DFT results

1. K₃Ta₂BiO₉ (space group P3̄m1): DFT (r2SCAN) lowest optical phonon at the zone centre (negative if imaginary) 135.4 cm⁻¹
2. AgIn₂AsS₂ (space group I4̄m2), pressure: 4 GPa: DFT (LDA) (remark: without LO-TO splitting) top optical phonon 321 cm⁻¹
3. Cd₃MgS₂Se₂ (space group R3m): DFT-PBEsol mean electron mass 0.11 electron masses
4. half-Heusler TiPtGe (space group F-43m): rev-vdW-DF2 volume 17.9 Å³ per atom
5. Mg2Zn3S4Se (space group R3m): DFT (LDA) calculated smallest direct gap 1.687 eV
6. PbHgSn₂Se₄ (space group C2/m): PET-MAD-S 1.6 (machine-learned potential) energy of formation -0.41 eV per atom
7. HfGeSe₄ (space group I4₁/a): HISS volume 22.3 Å³ per atom
8. Cd₂Mg₄S₅Se (space group R3m): PET-OMAD-S (machine-learned potential) elastic constant C44 14.00 GPa, Poisson's ratio (Hill average) 0.369, longitudinal speed of sound in a polycrystal 4.833 km/s, transverse speed of sound in a polycrystal 2.201 km/s, elastic Debye temperature 256.7 K
9. Li2CaBr4 (space group C2/m): DFT (r2SCAN) hole mass (harmonic mean over directions) 1.143 m_e
10. ZnTe (space group I4/m): hybrid DFT (HSE06) calculated smallest direct gap 2.113 eV [measured: ZnTe (zinc blende, F-43m): band gap = 2.25 eV]
11. VCr₃B₂ (space group Fmm2), -0.8% strain applied along the [001] axis: hybrid DFT (HSE06) calculated band gap 0.00 eV
12. SrCaSnO4 (space group Pmc21): MACE-MPA-0 (machine-learned potential) volume 14.4 Å³ per atom
13. In₃Ga₄P₄As₃ (space group R3m): r2SCAN+SOC calculated band gap 0.42 eV
14. Cd₂MgS₂Te (space group I4̄m2): DFT (r2SCAN) mean electron mass 0.16 electron masses
15. Zr₂Pt₂AlSb (space group I4̄2d), in the Zr₂Ni₂AlSb lattice: DSH calculated band gap 1.40 eV
16. Ca₂AuP (space group Fm3̄m): PET-OMat-S (machine-learned potential) lowest optical phonon at the zone centre (negative if imaginary) 83.96 cm⁻¹, mean lattice thermal conductivity at 300 K 1.652 W/(m K), mean lattice thermal conductivity at 300 K with a single isotope of each element 1.659 W/(m K)
17. LaCuRhGe₂ (space group I4̄m2): PET-OMat-S (machine-learned potential) volume 18.8 Å³ per atom
18. YCoSi (space group P4/nmm): DFT-PBEsol energy of formation -0.82 eV per atom
19. Zr₂Ti₂GeSi (space group P4mm), +1% equibiaxial strain in (001): DFT-PBEsol lowest optical phonon at the zone centre (negative if imaginary) 128.1 cm⁻¹
20. CsAgTe (space group P4/nmm): PET-OMAD-S (machine-learned potential) shear modulus (Hill average) 9.25 GPa, Young's modulus (Hill average) 23.91 GPa, elastic constant C11 40.32 GPa, elastic constant C12 8.71 GPa, elastic constant C13 12.48 GPa, elastic constant C33 26.22 GPa
21. Ba₂Pt₂RhAuB₄ (space group C222): DFT (LDA) volume 17.0 Å³ per atom
22. ordered In₀.₂Ga₀.₈P (space group R3m): DFT-PBEsol (remark: doubtful: two programs disagree under PBEsol) energy of formation -0.35 eV per atom
23. AlNi (space group Cmmm): BEEF-vdW volume 14.3 Å³ per atom [measured: AlNi (Pm-3m): volume = 11.96 Å³/atom (diffraction)]
24. Ga5PAs4 (space group R3m): PET-OMAD-S+D3(BJ) (machine-learned potential) volume 21.5 Å³ per atom
25. NaLiTe (space group F-43m): DFT-PBEsol hole mass (harmonic mean over directions) 0.555 m_e, shear modulus (Hill average) 10.47 GPa, Young's modulus (Hill average) 27.27 GPa, elastic constant C11 39.39 GPa, elastic constant C12 14.92 GPa
26. ordered In₀.₂Ga₀.₈Sb (space group I4̄m2): hybrid DFT (HSE06) mean electron mass 0.03 electron masses
27. Heusler ZrPd₂Al (space group Fm3̄m), (001) biaxial strain, ε∥ = +3%, ε⊥ = 0: DFT-PBEsol lowest optical phonon at the zone centre (negative if imaginary) 41.22 cm⁻¹
28. TaAl (space group P6̄m2): DFT (r2SCAN) density 10.12 g/cm³, mean distance to the nearest neighbour 2.859 Å, lattice constant a 2.920 Å, lattice constant c 4.618 Å, mean distance from the Ta site to its 12 nearest neighbours 2.889 Å
29. CaAgTeCl (space group R3̄m): TM hole mass (harmonic mean over directions) 0.530 m_e
30. PtNi3O6 (space group R3): DFT-PBEsol largest spin moment on one atom 1.243 μB
31. NaAgCdGeO₄ (space group I4̄), in the NaAgCdPbO₄ lattice: hybrid DFT (HSE06) calculated smallest direct gap 2.161 eV
32. Cu2ZnIn2Se3S2 (space group Cm): r2SCAN+rVV10 (remark: doubtful: it includes the strain energy of another functional's geometry) energy of formation -0.64 eV per atom